Calculated properties

Pt2Pd4GeSi2 (space group Amm2), +0.8% uniaxial strain along [001]
functional: r2SCAN
calculated energy gap: 0.00 eV

wurtzite SiGe (space group P6₃mc, hexagonal)
functional: r2SCAN
speed of sound (shear waves, polycrystal): 4.011 km s⁻¹
elastic-constant Debye temperature T_D: 474.8 K

ScTaO₄ (scandium tantalate) (space group P-4m2, tetragonal), fixed LuTaO₄ cell
functional: LDA
average nearest-neighbor distance: 2.017 Å
mean Sc-site bond distance (CN = 8): 2.235 Å

MgScAlO₄ (space group R3m, rhombohedral)
functional: PBE
static dielectric constant κ: 13.5

Ga₂NP (space group P-4m2, tetragonal)
functional: HSE06
calculated minimum direct band gap: 0.343 eV

AlTaC2 (space group P4/mmm)
functional: PBE
calculated energy gap: 0.00 eV

ScOH (space group Fddd)
functional: HSE06
calculated energy gap: 2.94 eV

YAlInN₃ (space group P3m1, trigonal)
functional: r²SCAN+rVV10
conduction-band effective mass: 0.47 mₑ

Pb₂CGe (space group P-4m2, tetragonal)
functional: r2SCAN
mean atomic volume: 25.3 Å³/atom

CaMg₄Mn (space group P-6m2, hexagonal)
functional: MACE-MPA-0 (machine-learned potential)
frequency of the lowest Γ-point optical mode (negative values denote imaginary frequencies): 32.32 1/cm

WMoSe₄ (space group P-6m2, hexagonal), (0001)-plane biaxial strain: +1%
functional: HSE06@PBE
calculated energy gap: 1.18 eV
experimental value: Mo0.5W0.5Se2 (monolayer, P63/mmc): optical gap 1.57 eV (monolayer, 300 K, photoluminescence)

HfMoCN (space group P3m1, trigonal)
functional: PBE
mean atomic volume: 11.3 Å³/atom

MnRh6Co (space group P-6m2)
functional: PBE
total magnetic moment per atom: 0.04 Bohr magnetons per atom

SrLa2TiO6 (space group R32)
functional: SevenNet-l3i5 (machine-learned potential)
frequency of the lowest Γ-point optical mode (negative values denote imaginary frequencies): -238.8 1/cm

Si₄Ge₃C (space group P-43m, cubic), (001)-plane biaxial strain: -1.5%
functional: r²SCAN+rVV10
DOS(E_F): 0.028 states/eV per atom
strain energy per atom: 5.240 meV/atom
avg. in-plane stress (+ = tension): -3.183 GPa

AlW₂ (space group Fmmm, orthorhombic)
functional: r2SCAN
mean atomic volume: 15.5 Å³/atom

PtCdSeTe (space group P4/mmm)
functional: PBEsol
ΔE_f: -0.19 eV/atom

Li2AuSn (space group F-43m)
functional: LAK
N(E) within ~0.2 eV of E_F: 0.248 states/eV per atom
⟨v_F⟩: 10.86 10⁵ m/s

Hf₃Ta₂Ga₃ (space group P6₃/mcm, hexagonal)
functional: PBE
N(E) within ~0.4 eV of E_F: 0.486 states/eV per atom

PbGePAs (space group R3m, rhombohedral)
functional: r2SCAN
remark: doubtful: it includes the strain energy of another functional's geometry
ΔE_f: 0.16 eV/atom

Mg₂SSe (space group Cm, monoclinic)
functional: r2SCAN
mean Mg-site bond distance (CN = 4): 2.510 Å

SrMgB₈ (space group Pmn2₁, orthorhombic)
functional: MACE-MPA-0 (machine-learned potential)
remark: without LO-TO splitting
highest phonon wavenumber at q = 0 (without LO–TO splitting): 933 1/cm

GaInN₂ (space group C2/m, monoclinic), fixed ScInN₂ cell
functional: HSE06
calculated minimum direct band gap: 1.146 eV
experimental value: In0.5Ga0.5N (alloy, wurtzite, P63mc): band gap 1.75 eV (film, 295 K, optical absorption)

RuCo₃Ag₂ (space group Pmmm, orthorhombic), fixed RuCo₃Ni₂ cell
functional: LDA
total magnetic moment per atom: 0.77 Bohr magnetons per atom

MgSnBi₂ (space group R3m, rhombohedral)
functional: PBE
ΔE_f: 0.01 eV/atom

wurtzite indium arsenide, (11-20)-plane biaxial strain: +1%
functional: PBEsol
remark: without LO-TO splitting
highest phonon wavenumber at q = 0 (without LO–TO splitting): 208 1/cm
experimental value: InAs (P63mc): highest zone-centre phonon 217.2 cm⁻¹ (nanostructure, 78 K, Raman scattering)

tetragonal lead titanate
functional: PET-MAD-S 1.6 (machine-learned potential)
mean atomic volume: 13.1 Å³/atom
experimental value: volume 12.66 Å³/atom (90 K, diffraction)

Cd₂In (space group I4/mmm, tetragonal)
functional: PBEsol
D_calc: 8.180 g/cc
average nearest-neighbor distance: 2.873 Å
length of lattice vector a: 3.995 Å
c-axis lattice parameter: 8.639 Å
mean Cd-site bond distance (CN = 14): 3.365 Å

SnGe₂Si₃N₈ (space group Pm, monoclinic), uniaxial ε_[001] = +2%, ε_⊥ = 0
functional: PBE
remark: without LO-TO splitting
highest phonon wavenumber at q = 0 (without LO–TO splitting): 996 1/cm

CaCoSi₂O₆ pyroxene, uniaxially strained by +1% along [010]
functional: rigid-ion Morse (force field)
mean atomic volume: 11.4 Å³/atom
experimental value: unstrained CaCoSi2O6 (C2/c): volume 11.09 Å³/atom (diffraction)

FePtPdNi (space group Pmmm, orthorhombic)
functional: PBEsol
mean atomic volume: 13.0 Å³/atom

Zn₂SeTe (space group P-4m2, tetragonal), uniaxial ε_[110] = +2%, ε_⊥ = 0
functional: PBE
calculated energy gap: 0.78 eV
experimental value: unstrained ZnSe0.5Te0.5 (alloy, F-43m): band gap 2.12 eV